Relaxed structures from a DFT study of interstitial Ru in As2Te3 (C2/m)

They can include metastable forms and reference structures, such as a clean host or a free molecule. Learned potentials proposed many of the starting structures, and made any amorphous part.

A periodic cell (As40RuTe60, charge -1, atomic moments summing to 0.7 μB), relaxed in r2SCAN+rVV10:
101
Lattice="-14.6132 0 -0.0479 -6.4507 10.0542 -9.9761 -6.4507 -10.0542 -9.9761" pbc="T T T"
Te -14.835 -0.012 -19.573
As -17.489 -0.005 -18.711
Te -20.481 0.024 -17.221
Te -12.641 -2.024 -17.08
Te -12.529 2.049 -17.103
Te -23.752 -0.032 -16.559
Te -16.061 1.98 -16.591
Te -16.315 -2.11 -16.483
Ru -17.972 0.136 -16.339
As -11.542 -4.026 -15.592
As -11.606 0.003 -15.563
As -19.57 1.885 -15.637
As -18.784 -2.078 -15.529
As -11.469 4.039 -15.547
As -15.261 3.803 -14.588
As -22.413 -2.02 -14.434
As -22.434 1.976 -14.402
As -15.062 -4.034 -14.275
As -14.935 -0.088 -14.341
Te -17.473 0.024 -13.559
Te -17.594 3.948 -13.395
Te -10.212 -6.045 -13.303
Te -17.51 -4.075 -13.272
Te -10.226 -2.039 -13.318
Te -10.272 2.006 -13.302
Te -10.254 6.045 -13.326
Te -21.289 -4.038 -12.916
Te -21.318 -0.03 -12.916
Te -14.013 2.017 -12.905
Te -21.366 4.016 -12.894
Te -13.964 -6.091 -12.816
Te -14.019 6.026 -12.838
Te -13.964 -2.075 -12.748
As -16.591 5.957 -11.544
As -9.298 -8.033 -11.357
As -16.605 -6.062 -11.428
As -9.282 -4.049 -11.367
As -16.618 -2.052 -11.405
As -9.319 -0.023 -11.407
As -16.596 2.013 -11.448
As -9.327 4 -11.411
As -9.301 8.037 -11.35
Te -19.16 1.999 -10.362
Te -19.166 6.031 -10.359
Te -11.877 -7.996 -10.293
Te -19.133 -6.053 -10.31
Te -11.801 -4.083 -10.27
Te -19.16 -2.012 -10.33
Te -11.851 -0.01 -10.301
Te -11.867 4.032 -10.292
Te -11.932 7.994 -10.333
Te -15.592 -8.068 -9.707
Te -8.275 -6.038 -9.656
Te -15.653 -3.982 -9.706
Te -8.342 -2.015 -9.652
Te -15.647 0.013 -9.686
Te -8.347 2.016 -9.677
Te -15.659 3.991 -9.747
Te -8.341 6.022 -9.674
Te -15.665 7.984 -9.729
As -18.217 4.028 -8.654
As -18.138 -8.052 -8.576
As -18.204 -4.007 -8.6
As -10.893 -2.007 -8.599
As -18.182 0.026 -8.613
As -10.872 2.025 -8.566
As -10.894 6.008 -8.59
As -18.172 7.996 -8.644
As -10.769 -6.061 -8.451
Te -13.459 -6.004 -7.241
Te -13.485 6.066 -7.207
Te -6.151 -4.027 -7.073
Te -13.483 -2.016 -7.127
Te -6.177 0.014 -7.097
Te -13.495 2.016 -7.146
Te -6.185 4.024 -7.111
Te -17.197 -6.008 -6.675
Te -17.266 -1.996 -6.665
Te -9.969 0.006 -6.65
Te -17.268 2.009 -6.677
Te -17.264 5.998 -6.69
Te -9.958 -4.03 -6.621
Te -9.994 4.039 -6.649
As -12.454 4.056 -5.672
As -12.42 -4.047 -5.638
As -5.08 -1.983 -5.581
As -12.402 0.008 -5.634
As -5.083 2.017 -5.598
As -15.983 -4.023 -4.42
As -15.969 -0.001 -4.423
As -8.61 1.987 -4.363
As -15.934 4.003 -4.402
As -8.576 -2.05 -4.338
Te -11.06 -2.017 -3.393
Te -11.063 2.015 -3.364
Te -3.789 0.016 -3.341
Te -14.892 -1.999 -2.896
Te -7.542 0.001 -2.862
Te -14.863 1.992 -2.903
As -10.147 -0.016 -1.408
Te -12.697 0.007 -0.328
